indium gallium aluminum nitride (InGa3Al2N6) in Cm
functional: MACE-MPA-0 (machine-learned potential)
shear modulus (VRH average): 96.22 GPa
VRH Young's modulus: 241.1 GPa

hcp Fe, (0001) in-plane biaxial strain of +1%
functional: PET-MAD-S 1.6 (machine-learned potential)
remark: without LO-TO splitting
highest optical phonon frequency at Γ: 303 1/cm

tungsten nitride (WN) in P63mc, pressure: 8 GPa
functional: CHGNet 0.3.0 (machine-learned potential)
mean atomic volume: 11.4 Å^3/atom
observed: WN (P-6m2) at ambient pressure: volume 10.23 Å³/atom (diffraction)

potassium tantalum bismuth oxide (K2TaBiO6) in Fm-3m
functional: r²SCAN
remark: doubtful
average electronic part of the relative permittivity: 5.138
mean long-wavelength refractive index: 2.267

titanium nickel silicide (Ti3NiSi4) in Pm, pressure: 7.5 GPa
functional: optB88-vdW
electronic density of states at the Fermi level N(E_F): 0.474 states/eV per atom

lead scandium oxide (PbScO3) in Pm-3m
functional: GGA-PBEsol
formation energy per atom: -2.01 eV/atom

gallium phosphide (GaP) in P63mc, using the GaAs cell parameters
functional: GGA-PBE
remark: doubtful
average electronic part of the relative permittivity: 12.69
mean long-wavelength refractive index: 3.562
observed: unstrained GaP (F-43m): electronic permittivity 9.11, refractive index 3.3 (at 650 nm)

tantalum niobium carbide (TaNb2C3) in P-6m2
functional: GGA-PBE
mean density of states in a window of roughly ±0.4 eV centred on E_F: 0.424 states/eV per atom

BBiSc3 in Pm-3m
functional: GGA-PBEsol
mean atomic volume: 19.8 Å^3/atom

SnSi4C5 in R3m
functional: GGA-PBE
mean atomic volume: 11.6 Å^3/atom

AlC2SiTi4 in Pm, pressure: 10 GPa
functional: GGA-PBEsol
mean atomic volume: 12.4 Å^3/atom

cubic AlP, [110]–[001] shear strain: +2.25%
functional: PW91
remark: doubtful
electron band mass: 0.33 m_e

ZrPtSe4 in P-3m1, -3% uniaxial strain along [11-20]
functional: PBE+D3(BJ)
mean atomic volume: 21.9 Å^3/atom

barium hafnium oxide (Ba4HfO6) in R-3c, (0001) in-plane biaxial strain of +1%
functional: GGA-PBE
mean atomic volume: 18.8 Å^3/atom

scandium gallium nitride (Sc2GaN3) in P-3m1
functional: GW (G0W0 from PBE)
theoretical minimum direct energy gap: 3.021 eV

GeSc2Se2Te2 in Imm2, pressure: 2 GPa
functional: GGA-PBEsol
mean atomic volume: 24.5 Å^3/atom

rock-salt LaAs in Fm-3m, -1% biaxial strain in the (001) plane
functional: r²SCAN
remark: doubtful
mean density of states in a window of roughly ±0.2 eV centred on E_F: 0.038 states/eV per atom

ruthenium vanadium oxide (RuVO3) in R3c
functional: GGA-PBE
formation energy per atom: -1.60 eV/atom

zirconium sulfide (ZrS2), 2D slab
functional: HSE
IP: 6.94 eV

β-Li3O4P in Pmn21, +1.5% equibiaxial strain in (100), other strain components zero
functional: GGA-PBE
E_strained − E_unstrained: 1.687 meV/atom
average in-plane normal stress (+ tensile, − compressive): 2.348 GPa

Zr2CN in R-3m, -0.75% biaxial strain in the (0001) plane
functional: GGA-PBEsol
mean atomic volume: 12.2 Å^3/atom

romarchite (OSn), (001) in-plane biaxial strain of +2.4%
functional: optB88-vdW
E_strained − E_unstrained: 9.274 meV/atom
average in-plane normal stress (+ tensile, − compressive): 3.105 GPa

AsCd2Cl in R3m, (0001) in-plane biaxial strain of +1.6%
functional: PET-OMAD-S (machine-learned potential)
lowest zone-center optical phonon frequency (negative if imaginary): 28.98 1/cm

magnesium cadmium mercury telluride (Mg2Cd3HgTe6) in Cm, +3% equibiaxial strain in (100), other strain components zero
functional: GGA-PBE
hole effective mass m_h* harmonically averaged over directions: 0.196 m_e
average in-plane normal stress (+ tensile, − compressive): 1.970 GPa

CGe2Si9 in P3m1
functional: GGA-PBE
theoretical electronic band gap: 0.00 eV

ScNbO4 in P-4m2
functional: PET-OMAD-S (machine-learned potential)
mean atomic volume: 10.4 Å^3/atom

Lu-Rh-In-Bi compound LuRh2InBi in I4mm
functional: GGA-PBEsol
theoretical electronic band gap: 0.00 eV

Ge8SSe3Te4 in C2/m
functional: PET-MAD-S 1.6 (machine-learned potential)
remark: without LO-TO splitting
highest optical phonon frequency at Γ: 176 1/cm

IKMgNiO6 in P312, +3.6% equibiaxial strain in (0001), other strain components zero
functional: r²SCAN
average nearest-neighbor distance ⟨d_NN⟩: 2.055 Å
shortest O–X distance (X in the first shell): 1.911 Å
d_max from O to its first coordination shell: 2.132 Å

Au-Cd compound Au3Cd2 in C2/m, under uniaxial strain of -1% in the [010] direction
functional: GGA-PBE
mean density of states in a window of roughly ±0.2 eV centred on E_F: 0.260 states/eV per atom

N4Si3 in Fd-3m, using the Ge3N4 cell parameters
functional: GGA-PBEsol
remark: without LO-TO splitting
highest optical phonon frequency at Γ: 725 1/cm
observed: unstrained N4Si3 (P63/m): highest zone-centre phonon 1047 cm⁻¹ (Raman)

silver zinc gallium oxide (AgZn2GaO4) in P2/m, under uniaxial strain of +1.2% in the [001] direction
functional: GGA-PBEsol
d_max from Ga to its first coordination shell: 2.045 Å
average strain perpendicular to the loading direction: -0.558 %